[r2SCAN+U] V₄Mo₂O₁₃ (space group C2/m, no. 12): net spin moment = 0.32 μ_B/atom
[r2SCAN] Ti₈GeSi₇ (space group P1̄, no. 2), (111̄) surface: specific surface energy = 1.90 J/m2
[r2SCAN] Nd₃FeO₆ (space group Cmc2₁, no. 36) (remark: 4f moments left out; the magnetic order is undecided): net spin moment = 0.50 μ_B/atom
[r2SCAN] tricalcium aluminate (space group P2₁, no. 4): crystal density = 2.99 g/cm^3, formation energy ΔEcp relative to the most competing phases = 83 meV/atom, atomisation energy per atom = 5.98 eV atom⁻¹ [lab value: Ca3Al2O6 (cubic, Pa-3): density 3.016 g/cm³]
[r2SCAN] Co₂Ir (space group Cm, no. 8): net spin moment = 1.44 μ_B/atom
[r2SCAN+rVV10] Mn₇InN₂ (space group P4/mmm, no. 123): heat of formation = -0.36 eV atom⁻¹
[HSE06+D3] ZnIn₂GeN₄ (space group I4̄2m, no. 121): net spin moment = 0.00 μ_B/atom
[r2SCAN] MnP-type palladium monosilicide: elongation of the Wulff polyhedron = 1.13, flatness of the Wulff polyhedron = 1.11, Wulff area fraction of the main facet family = 20 %, weighted surface energy of the Wulff shape = 1.31 J/m2, formation energy of a 5 nm nanoparticle = -0.358 eV atom⁻¹, Wulff crystal sphericity = 0.95
[r2SCAN] Y₃O₄Br (space group Cmcm, no. 63): K0 = 112 GPa
[r2SCAN] Zr₃GaC₂ (space group P6₃/mmc, no. 194), isolated Pb solute atom: E_sol(Pb) = -0.91 eV, enthalpy of solution of Pb at saturation = -0.19 eV, ΔV per Pb atom = 5.6 Å^3
[r2SCAN] BaMg2Ge2 (space group I4/mmm): crystal density = 4.46 g/cm^3, formation energy ΔEcp relative to the most competing phases = -13 meV/atom, atomisation energy per atom = 3.20 eV atom⁻¹, density of states at the Fermi energy = 0.17 per eV per atom
[r2SCAN] Zr4MnCu (space group I422), (111) surface: workfunction = 3.61 eV
[r2SCAN] CrAu₄ (space group I4/m, no. 87), (121) surface: workfunction = 4.96 eV
[r2SCAN] calcium metavanadate (space group Pbcn, no. 60), (010) surface: VBM depth below vacuum = 7.73 eV
[r2SCAN] Hf₂Zr₃N₄ (space group C2/m, no. 12), (103̄) surface: workfunction = 2.81 eV
[r2SCAN] Mg₃Ag₆Ga (space group P2₁/m, no. 11), neutral vacant Mg site: change in total cell magnetization due to one vacancy = 0.00 μ_B
[PBEsol] Hf₄BN₂ (space group Cmcm, no. 63), (012) surface: specific surface energy = 2.25 J/m2
[r2SCAN] Zr₄CN (space group I4₁md, no. 109), (310) surface: r²SCAN adsorption energy of O = -3.851 eV
[r2SCAN] L10 NiPt (space group P4/mmm, no. 123), (001) surface: workfunction = 4.24 eV
[r2SCAN] BaPtSi3 (space group I4mm): net spin moment = 0.00 μ_B/atom
[r2SCAN] gadolinium(III) telluride (space group P4̄m2, no. 115): net spin moment = 0.00 μ_B/atom
[a hybrid's calculation of manganese's light (HSE06 ΔSCF on r2SCAN+U's structure, scaled to measurement)] CaPb₂TeO₆ (space group R3̄, no. 148): photon energy of Mn(II) emission = 2.191 eV
[HSEsol] Ag₄Zn₇In₄SnTe₁₆ (space group I4̄, no. 82): heat of formation = -0.41 eV atom⁻¹
[r2SCAN] Ca₂₇(SeO)(O₂)₂₆ (space group I4mm, no. 107): net spin moment = 0.00 μ_B/atom
[the study of a defect (r2SCAN+rVV10, against HSE06's band edges)] Na₃SbSe₃ (space group P2₁3, no. 198), As incorporated on the Se sublattice: E_form (mid-gap Fermi level, growth conditions favoring the defect) = 1.19 eV
[rev-vdW-DF2] NbTe₃ (space group Cmcm, no. 63): interlayer sliding barrier = 9.84 meV Å⁻², interlayer slip barrier (harder-to-shear interface if there are two) = 9.84 meV Å⁻²
[r2SCAN+rVV10] rankinite (tricalcium disilicate): heat of formation = -3.35 eV atom⁻¹ [lab value: formation enthalpy -3940.1 kJ/mol (298 K)]
[r2SCAN] Mn3Co4Si (space group Im-3m): maximum on-site magnetic moment = 3.05 μ_B, magnetisation μ0M = 1.70 T, absolute DOS spin polarization at EF = 93 %, energetic preference for ferromagnetism over the lowest-lying alternative ordering = 98 meV per magnetic atom
[r2SCAN+rVV10] FeSn₁₅Te₁₆ (space group Fmm2, no. 42): mean atomic volume = 31.2 Å3/atom
[r2SCAN+rVV10] Cu₂ZnSnSe₂S₂ (space group Fmm2, no. 42), (001) surface (remark: may be polar): specific surface energy = 1.03 J/m2
[r2SCAN+rVV10] BiIn₃Te₂ (space group P3m1, no. 156): net spin moment = 0.00 μ_B/atom
[r2SCAN+rVV10] Ca3Au3In (space group Pnma): crystal density = 8.18 g/cm^3, formation energy ΔEcp relative to the most competing phases = -7 meV/atom, atomisation energy per atom = 3.75 eV atom⁻¹, density of states at the Fermi energy = 0.44 per eV per atom